{"compound": "Ga5Al3As8", "space_group": "P3m1, trigonal", "system": "P3m1 ordered phase, 38% dissimilar pairs", "method": "DFT-LDA", "calculated band gap [eV]": 0.3}
{"compound": "CaCl2-type CaBr2", "space_group": "Pnnm", "system": "-1.2% biaxial strain in the (100) plane", "method": "MACE-MPA-0 (machine-learned potential)", "remark": "doubtful", "energy relative to the unstrained cell [meV/atom]": 0.786, "mean in-plane stress, positive in tension [GPa]": -0.268}
{"compound": "BeSiCS", "system": "nanosheet", "method": "RPBE+D3+SOC", "remark": "doubtful", "ionization potential [eV]": 4.8}
{"compound": "WN", "space_group": "P63/mmc, hexagonal", "system": "+2.25% strain along the [1-100] axis, no transverse cell relaxation", "method": "GGA-PBE", "density of states within about 0.2 eV of the Fermi level [states/eV per atom]": 0.329, "energy relative to the unstrained cell [meV/atom]": 9.654, "uniaxial stress, positive in tension [GPa]": 13.79}
{"compound": "HfSi2N4", "space_group": "Cc, monoclinic", "method": "PET-OMAD-S (machine-learned potential)", "volume [Å³ per atom]": 11}
{"compound": "Ni3Cu2Al5", "space_group": "P4/mmm, tetragonal", "method": "GGA-PBE", "remark": "doubtful: the k-mesh, or the interpolation on it, may be too coarse", "density of states within about 0.2 eV of the Fermi level [states/eV per atom]": 0.274}
{"compound": "MgCd2ZnO4", "space_group": "Cm, monoclinic", "method": "GGA-PBEsol", "lattice constant a [Å]": 12.69, "lattice constant b [Å]": 3.394, "lattice constant c [Å]": 5.849, "density [g/cm³]": 5.622, "mean distance to the nearest neighbour [Å]": 2.021, "β of the conventional cell [°]": 117.4}
{"compound": "TaSbO5", "space_group": "Pm, monoclinic", "method": "GW (G₀W₀@PBE)", "calculated band gap [eV]": 3.3}
{"compound": "InGaAlSb3", "space_group": "P3m1, trigonal", "method": "GGA-PBEsol", "volume [Å³ per atom]": 31}
{"compound": "Mg2HfZrO6", "space_group": "P4/mmm, tetragonal", "method": "SevenNet-l3i5+D3(BJ) (machine-learned potential)", "volume [Å³ per atom]": 14}
{"compound": "epsilon-FeSi", "lab value": "band gap = 0.07 eV (cubic B20, single crystal, 10 K, infrared reflectivity with Kramers-Kronig analysis)", "method": "DFT-LDA", "remark": "doubtful: the gap is so narrow that the bands may be crossed or inverted", "calculated band gap [eV]": 0.1}
{"compound": "BeZnSeTe", "space_group": "P3m1, trigonal", "method": "GW (G₀W₀@PBE)", "calculated smallest direct gap [eV]": 2.175}
{"compound": "HfGeO4", "space_group": "Pmn21, orthorhombic", "system": "under biaxial strain of +0.8% in the (001) plane", "method": "GGA-PBEsol", "energy relative to the unstrained cell [meV/atom]": 0.682, "mean in-plane stress, positive in tension [GPa]": 0.865}
{"compound": "FeS", "space_group": "P63/mmc", "system": "at 2 GPa", "method": "GGA-PBE", "remark": "doubtful", "density of states within about 0.2 eV of the Fermi level [states/eV per atom]": 0.992, "mean Fermi velocity [10⁵ m/s]": 2.683}
{"compound": "TiO2", "space_group": "P42/nmc, tetragonal", "method": "MACE-MPA-0 (machine-learned potential)", "energy relative to the P21/c structure [meV/atom]": 66.34}
{"compound": "Co2P", "space_group": "Fm-3m, cubic", "system": "under biaxial strain of +2.25% in the (001) plane", "lab value": "unstrained Co2P (Pnma): volume = 10.92 Å³/atom (diffraction)", "method": "GGA-PBEsol", "volume [Å³ per atom]": 11}
{"compound": "MgZn3Cd2O6", "space_group": "Cm", "system": "+2% biaxial strain in the (100) plane, other dimensions held", "method": "GGA-PBE", "mean distance to the nearest neighbour [Å]": 2.059, "shortest distance from Cd to its first shell of neighbours [Å]": 2.222, "longest distance from Cd to its first shell of neighbours [Å]": 2.271}
{"compound": "wurtzite GaN", "space_group": "P63mc", "lab value": "shear modulus = 118 GPa, Young's modulus = 294 GPa, C11 = 390 GPa (wurtzite), C12 = 145 GPa (298 K), C13 = 106 GPa (wurtzite), C33 = 398 GPa (wurtzite, single crystal, bulk)", "method": "CHGNet 0.3.0 (machine-learned potential)", "shear modulus (Hill average) [GPa]": 64.20, "Young's modulus (Hill average) [GPa]": 176.3, "elastic constant C11 [GPa]": 320.4, "elastic constant C12 [GPa]": 203.6, "elastic constant C13 [GPa]": 177.0, "elastic constant C33 [GPa]": 328.4}
{"compound": "Li4V3Co3O12", "space_group": "F222, orthorhombic", "method": "r2SCAN meta-GGA", "largest spin moment on one atom [μB]": 2.530}
{"compound": "PbCdTe2", "space_group": "P3m1", "method": "PET-OMAD-S (machine-learned potential)", "elastic constant C11 [GPa]": 38.12, "elastic constant C12 [GPa]": 21.20, "elastic constant C13 [GPa]": 22.64, "elastic constant C33 [GPa]": 43.08, "elastic constant C44 [GPa]": -13.48}
{"compound": "HfZrO4", "space_group": "P-4m2, tetragonal", "method": "r2SCAN+SOC", "remark": "without LO-TO splitting", "highest zone-center phonon frequency [cm⁻¹]": 660}
{"compound": "TiSiC2", "space_group": "P-6m2, hexagonal", "method": "rev-vdW-DF2", "lowest optical phonon at the zone centre (negative if imaginary) [cm⁻¹]": -281.4}
{"compound": "Ti4PdPt3Sn4", "space_group": "P-43m, cubic", "method": "PET-MAD-S 1.6 (machine-learned potential)", "lowest optical phonon at the zone centre (negative if imaginary) [cm⁻¹]": 77.16}
{"compound": "alpha-MnS", "space_group": "Fm-3m, cubic", "system": "at 3 GPa", "lab value": "MnS (Fm-3m) at ambient pressure: ordered moment = 4.54 μB (powder, for Mn, 4.2 K, neutron diffraction)", "method": "DFT-LDA", "remark": "not the ground state", "density of states within about 0.2 eV of the Fermi level [states/eV per atom]": 0.709, "mean Fermi velocity [10⁵ m/s]": 5.323, "spin polarisation near the Fermi level [%]": -25.00, "largest spin moment on one atom [μB]": 3.723}
{"compound": "PbSn4S5", "space_group": "I4/mmm, tetragonal", "method": "GGA-PBE", "formation energy [eV per atom]": -0.4}
{"compound": "scheelite-type NaO4I", "space_group": "I41/a, tetragonal", "system": "under biaxial strain of -3% in the (001) plane", "lab value": "unstrained NaO4I (I41/a): volume = 14.18 Å³/atom (diffraction)", "method": "optB88-vdW", "volume [Å³ per atom]": 14}
{"compound": "PdNiGeSi", "space_group": "Pm, monoclinic", "system": "at 3 GPa", "method": "MACE-MPA-0 (machine-learned potential)", "volume [Å³ per atom]": 14}
{"compound": "Ge3Hf3N8", "space_group": "R-3m", "method": "SevenNet-l3i5 (machine-learned potential)", "formation energy [eV per atom]": -0.7}
{"compound": "Ti2AgCu", "space_group": "P4mm, tetragonal", "system": "under biaxial strain of +0.75% in the (001) plane", "method": "GGA-PBE", "density of states at the Fermi level [states/eV per atom]": 0.622, "mean Fermi velocity [10⁵ m/s]": 3.651, "energy relative to the unstrained cell [meV/atom]": 0.773, "mean in-plane stress, positive in tension [GPa]": 0.963}
{"compound": "AuLi2AsSe4", "space_group": "P-42m, tetragonal", "method": "SevenNet-l3i5 (machine-learned potential)", "volume [Å³ per atom]": 25}
{"compound": "MnPtNi2", "space_group": "Pmm2, orthorhombic", "method": "DFT-LDA", "calculated band gap [eV]": 0.0}
{"compound": "GeSi9", "space_group": "I-4", "method": "GGA-PBEsol", "calculated smallest direct gap [eV]": 1.148}